DFT results

tetragonal YBi2O4Cl (P4/mmm) was studied in the study of doping limits (r²SCAN, against HSE06's band edges), where its n-type doping limit below the conduction band minimum equals -0.77 eV and its p-type doping limit relative to the valence band maximum equals 0.94 eV.
Within DFT-HSE06, LiNb2O5 (Cmcm) is found to have a computed E_g^dir of 0.72 eV, a computed electronic band gap E_g with SOC included of 0.63 eV, a theoretical density of 4.54 g/cc and an energy relative to competing phases of 44 meV/atom.
The (111) surface of Y2Sc2O (P4/mmm) was studied in r²SCAN+rVV10, where its E_vac − E_F equals 3.69 eV.
Within r²SCAN+rVV10, the (102) surface plane of defect chalcopyrite HgGa2Se4 (I-4) is found to have a surface energy of 0.57 J m⁻².
Within DFT-PBEsol, the (011) surface plane of cherepanovite (RhAs) is found to have a surface energy of 0.92 J m⁻².
The (110) surface of Cu2MgSnS4 (I-42m) was studied in DFT-r2SCAN (remark: on (110), next to Cu), where its r2SCAN E_act for surface dissociation of H2 (gas-phase initial state) equals 0.816 eV, its activation barrier E_a for H2(ads) dissociation calculated with the r2SCAN functional equals 0.97 eV and its r2SCAN saddle-point energy for H2 dissociation equals 0.82 eV.
Within r²SCAN+rVV10, tetragonal Ca2Ti2O5Br2 (I4/mmm) is found to have a cell volume per atom of 16.7 Å³ per atom.
AuSe2 (P21/m) was studied in r²SCAN+rVV10, where its ΔH_f equals -0.05 eV/atom.
Within DFT-r2SCAN, monoclinic Nb2Sb4O15 (P2_1) is found to have a net spin moment of 0.00 μ_B/atom.
Within a calculation of effective masses (r²SCAN on HSE06+D3's structure, without spin-orbit coupling), monoclinic In4Sb2Se9 (P2_1/m) is found to have an abs(E_c↑ − E_c↓) of 0.00 eV, an interband spacing to the next-higher band at the electron band edge of 0.25 eV, a smallest separation ΔE_min to the next band for near-edge hole states of 0.01 eV, a hole effective mass in the lightest direction of 0.67 m_e, a hole effective mass in the heaviest direction of 3.84 m_e and an energy separation between the VBM and the opposite-spin valence band edge of 0.00 eV.
PtSbS (P213) was studied in r²SCAN+rVV10, where its net spin moment equals 0.00 μ_B/atom.
Within HSE06 with spin-orbit coupling where it matters, averaged at 300 K, over all directions, Ag3TeS (P21/c) (carriers: holes) is found to have an avg. m_h* at the HSE06 level of 0.50 m_e.
Within DFT-r2SCAN, triclinic Li12Mo5O17 (P-1) is found to have a cell volume per atom of 8.9 Å³ per atom.
Cr_Ge in chalcopyrite ZnGeP2 was studied in r²SCAN, against HSE06's band edges, where its acceptor charge transition level referenced to the VBM equals 1.16 eV, its ionisation energy of the defect's deepest level with respect to the closer band edge equals 0.73 eV, its defect emission peak energy equals 0.98 eV and its classical barrier for nonradiative carrier capture equals 1.36 eV.
monoclinic Hf2CuSi2 (C2/m) was studied in DFT-r2SCAN, where its bulk modulus B_0 equals 163 GPa.
tetragonal W8Cr (I4/mmm) was studied in DFT-r2SCAN, where its ΔH_f equals 0.07 eV/atom.
Within DFT-r2SCAN, the (10-1) surface plane of monoclinic Ti4Cu2In5 (P2/m) is found to have a surface energy of 1.03 J m⁻².
Within DFT-r2SCAN, orthorhombic ErFeIr (Imma) is found to have a bulk modulus B_0 of 158 GPa.
monoclinic Ga8O5(BO4)(BO3)3 (Cm) was studied in DFT-HSE06, where its computed E_g equals 4.78 eV. When Ga8O5(BO4)(BO3)3 (C2/m) is measured, the band gap is 4.46 eV (powder, sol-gel synthesis).
Rh in dilute solid solution in cubic Mn3Co8Si5 (Pm-3m) was studied in DFT-r2SCAN, where its dilute heat of solution of Rh equals -0.83 eV, its enthalpy of solution of Rh at saturation equals 0.48 eV and its Rh-induced volume change per dopant atom equals 5.4 Å³.
Within DFT-r2SCAN, 4H-SiC (remark: no self-trapped carrier was found) is found to have an E_ST(h⁺) of 0.00 eV.
Within DFT-r2SCAN, Sc3Co2Ga9 (Immm) is found to have a ΔH_f of -0.48 eV/atom.
tetragonal Bi2OS2 (P4/nmm) was studied in rev-vdW-DF2, where its ΔH_f equals -0.75 eV/atom.
Within B3LYP, Cu8TiSn3S12 (P1) is found to have a net spin moment of 0.00 μ_B/atom.
Within HSE06 (on a learned potential's structures, which DFT didn't relax again where its forces were small, with any size correction from that potential's own relaxations, and in HSE06's lattice), monoclinic Nd2Ta2O7Cl2 (C2/m) (remark: here with no correction for the supercell's size) is found to have an E_m(V_O) for 3D percolation (HSE06) of 2.59 eV.
The (001) surface plane of orthorhombic ScNbP (Pnma) was studied in DFT (LDA), where its surface energy equals 2.18 J m⁻².
monoclinic AuPO4 (C2/c) was studied in r²SCAN+rVV10, where its ΔH_f equals -1.45 eV/atom.
The (111) surface of CuAl(SO4)2 (C2/m) was studied in DFT-r2SCAN, where its surface energy equals 0.46 J m⁻².
Within DFT-r2SCAN, the (102) surface plane of alpha-Zr5Si4 is found to have a surface energy of 2.03 J m⁻².
triclinic CuWO4 (P-1) was studied in r²SCAN+U, where its bulk modulus B_0 equals 125 GPa. As measured, CuWO4 (P-1) has a bulk modulus of 139 GPa.
Within DFT-r2SCAN, orthorhombic ordered Hg0.25Zn0.75Te (Pmn2_1) is found to have a theoretical density of 6.25 g/cc, an energy relative to competing phases of 10 meV/atom and a cohesive energy per atom of 2.21 eV/atom.
Nd2MnGaO6 (P21/c) was studied in DFT-HSE06 (remark: 4f moments left out; the magnetic order is undecided), where its net spin moment equals 0.40 μ_B/atom. In experiments on Nd2MnGaO6 (alloy, Pnma), the saturation moment per atom is 0.608 μB (5 K, magnetometry in a 5 T field).